DFT results

Pt7Si in Fm-3m; PET-OMat-S (machine-learned potential); longitudinal sound velocity vl (polycrystalline) 3.769 km s⁻¹; transverse acoustic velocity vT in polycrystalline form 1.395 km s⁻¹; Debye temperature from elastic wave velocities 189.8 K
VFe2 in Fd-3m, No. 227; MACE-MPA-0 (machine-learned potential); longitudinal sound velocity vl (polycrystalline) 5.709 km s⁻¹; transverse acoustic velocity vT in polycrystalline form 3.137 km s⁻¹; Debye temperature from elastic wave velocities 454.0 K
Cs2MnI6 in Fm-3m, No. 225; SevenNet-l3i5 (machine-learned potential); longitudinal sound velocity vl (polycrystalline) 1.311 km s⁻¹; transverse acoustic velocity vT in polycrystalline form 0.674 km s⁻¹; Debye temperature from elastic wave velocities 63.34 K
VNi7 in Fm-3m, No. 225; PET-OMat-S (machine-learned potential); longitudinal sound velocity vl (polycrystalline) 6.089 km s⁻¹; transverse acoustic velocity vT in polycrystalline form 3.244 km s⁻¹; Debye temperature from elastic wave velocities 485.9 K
MnSi in Pm-3m, No. 221; PET-OMat-S (machine-learned potential); longitudinal sound velocity vl (polycrystalline) 6.472 km s⁻¹; transverse acoustic velocity vT in polycrystalline form 2.952 km s⁻¹; Debye temperature from elastic wave velocities 444.8 K [lab value: MnSi (P213): Debye temperature = 660 K (single crystal, from elastic constants, from measured low-temperature elastic constants)]
MnCo2In in Fm-3m, No. 225; PET-OMat-S (machine-learned potential); longitudinal sound velocity vl (polycrystalline) 4.993 km s⁻¹; transverse acoustic velocity vT in polycrystalline form 2.613 km s⁻¹; Debye temperature from elastic wave velocities 367.3 K
Ta7Fe in Im-3m; PET-OMat-S (machine-learned potential); longitudinal sound velocity vl (polycrystalline) 3.861 km s⁻¹; transverse acoustic velocity vT in polycrystalline form 1.547 km s⁻¹; Debye temperature from elastic wave velocities 201.8 K
Ca8Ir in Fm-3m, No. 225; SG4; longitudinal sound velocity vl (polycrystalline) 3.548 km s⁻¹; transverse acoustic velocity vT in polycrystalline form 1.911 km s⁻¹; Debye temperature from elastic wave velocities 189.1 K
Rh3Au in Pm-3m; MACE-MPA-0 (machine-learned potential); longitudinal sound velocity vl (polycrystalline) 4.826 km s⁻¹; transverse acoustic velocity vT in polycrystalline form 2.533 km s⁻¹; Debye temperature from elastic wave velocities 342.0 K
IrGe in P6_3/mmc, No. 194; r²SCAN; longitudinal sound velocity vl (polycrystalline) 4.764 km s⁻¹; transverse acoustic velocity vT in polycrystalline form 2.382 km s⁻¹; Debye temperature from elastic wave velocities 314.7 K [lab value: IrGe (Pnma): Debye temperature = 160 K (polycrystal, calorimetric, T^3 term of normal-state low-temperature heat capacity)]
Sc2IrNi2Pt in C2/c, No. 15; GGA-PBEsol; longitudinal sound velocity vl (polycrystalline) 5.178 km s⁻¹; transverse acoustic velocity vT in polycrystalline form 2.681 km s⁻¹; Debye temperature from elastic wave velocities 363.1 K
NaBaZnBi in F-43m, No. 216; MACE-MPA-0 (machine-learned potential); longitudinal sound velocity vl (polycrystalline) 2.430 km s⁻¹; transverse acoustic velocity vT in polycrystalline form 1.188 km s⁻¹; Debye temperature from elastic wave velocities 123.6 K
Cr3Si-type Nb3Rh; PET-OMat-S (machine-learned potential); longitudinal sound velocity vl (polycrystalline) 5.959 km s⁻¹; transverse acoustic velocity vT in polycrystalline form 3.195 km s⁻¹; Debye temperature from elastic wave velocities 410.6 K
ZrRuCoGa in F-43m, No. 216; MACE-MPA-0 (machine-learned potential); longitudinal sound velocity vl (polycrystalline) 5.783 km s⁻¹; transverse acoustic velocity vT in polycrystalline form 3.081 km s⁻¹; Debye temperature from elastic wave velocities 417.1 K
TiMo4In in F-43m, No. 216; PET-OMat-S (machine-learned potential); longitudinal sound velocity vl (polycrystalline) 5.407 km s⁻¹; transverse acoustic velocity vT in polycrystalline form 2.587 km s⁻¹; Debye temperature from elastic wave velocities 334.4 K
CsNa2Bi in Fm-3m, No. 225, lattice fixed to that of CsNa2Sb; MACE-MPA-0 (machine-learned potential); longitudinal sound velocity vl (polycrystalline) 2.447 km s⁻¹; transverse acoustic velocity vT in polycrystalline form 1.293 km s⁻¹; Debye temperature from elastic wave velocities 134.2 K
Co8Mn3FeGa4 in Pm-3m, No. 221; SevenNet-0 (machine-learned potential); longitudinal sound velocity vl (polycrystalline) 5.399 km s⁻¹; transverse acoustic velocity vT in polycrystalline form 2.485 km s⁻¹; Debye temperature from elastic wave velocities 366.2 K
Co7Al in Fm-3m, No. 225; GGA-PBEsol; longitudinal sound velocity vl (polycrystalline) 6.310 km s⁻¹; transverse acoustic velocity vT in polycrystalline form 3.253 km s⁻¹; Debye temperature from elastic wave velocities 493.7 K
Pd6Ag2B in Fm-3m, No. 225; MACE-MPA-0 (machine-learned potential); longitudinal sound velocity vl (polycrystalline) 4.184 km s⁻¹; transverse acoustic velocity vT in polycrystalline form 2.029 km s⁻¹; Debye temperature from elastic wave velocities 274.3 K
TiP in Fm-3m; MACE-MPA-0 (machine-learned potential); longitudinal sound velocity vl (polycrystalline) 7.296 km s⁻¹; transverse acoustic velocity vT in polycrystalline form 4.522 km s⁻¹; Debye temperature from elastic wave velocities 602.4 K
MoMnFeAl in F-43m; PET-OMat-S (machine-learned potential); longitudinal sound velocity vl (polycrystalline) 7.021 km s⁻¹; transverse acoustic velocity vT in polycrystalline form 3.845 km s⁻¹; Debye temperature from elastic wave velocities 549.8 K
VRuCoIn in P4mm; r²SCAN; longitudinal sound velocity vl (polycrystalline) 5.616 km s⁻¹; transverse acoustic velocity vT in polycrystalline form 3.072 km s⁻¹; Debye temperature from elastic wave velocities 419.8 K
ZrCo3 in Pm-3m; SevenNet-l3i5 (machine-learned potential); longitudinal sound velocity vl (polycrystalline) 5.302 km s⁻¹; transverse acoustic velocity vT in polycrystalline form 2.248 km s⁻¹; Debye temperature from elastic wave velocities 320.0 K
YAgCuCd in F-43m, No. 216; MACE-MPA-0 (machine-learned potential); longitudinal sound velocity vl (polycrystalline) 3.462 km s⁻¹; transverse acoustic velocity vT in polycrystalline form 1.498 km s⁻¹; Debye temperature from elastic wave velocities 184.2 K